compound	space group	theory	room-temperature resistivity [μΩ-cm]	experimental value
orthorhombic Ti4BN2	Cmcm, No. 63	r2SCAN	39.3	-
C15 yttrium dialuminide	-	PBEsol	34.5	-
Sc2BiO	P4/nmm	PBEsol	39.8	-
La2Pd2In	P4/mbm	PBEsol	53.2	-
maslovite (BiPtTe)	-	r2SCAN	34.9	-
vanadium aluminum carbide MAX phase	P6_3/mmc, No. 194	PBEsol	16.2	resistivity 26 μΩ cm (295 K)
Th2NiC2	I4/mmm	r2SCAN	28.3	-
tetragonal LiPd6Te	I4/mmm, No. 139	PBEsol	10.3	-
cubic Hf3ZrN4	Pm-3m, No. 221	PBEsol	10.8	-
orthorhombic Ti3VC4	Cmmm, No. 65	r2SCAN	24.9	-
tetragonal Hf2TaSi2	P4/mbm, No. 127	r2SCAN	15.6	-
ZrPd2	I4/mmm	r2SCAN	15.9	-
Nb2Ru6B	Fm-3m	r2SCAN	18.4	-
orthorhombic TaNb2B4	Immm, No. 71	r2SCAN	9.9	-
orthorhombic NaZnGe	Imm2, No. 44	r2SCAN	100.0	-
monoclinic Dy5Se7	C2/m, No. 12	r2SCAN	89.3	-
orthorhombic Y2Rh3Sn5	Cmc2_1, No. 36	r2SCAN	41.5	resistivity 48 μΩ cm (polycrystal, 290 K, cast sample)
monoclinic Tb2NiIr	P2_1/m, No. 11	r2SCAN	26.4	-
monoclinic LaPt8As2	C2/m, No. 12	r2SCAN	39.1	-
monoclinic Ca3AgSn3	C2/m, No. 12	r2SCAN	38.6	-
cubic PrNd6Se8	Fm-3m, No. 225	r2SCAN	43.2	-
monoclinic Ta2Nb2C3	C2/m, No. 12	PBEsol	19.7	-
hexagonal CaCu2Al3	P6/mmm, No. 191	PBEsol	9.2	-
SmMg2Ga4	Immm	r2SCAN	24.9	-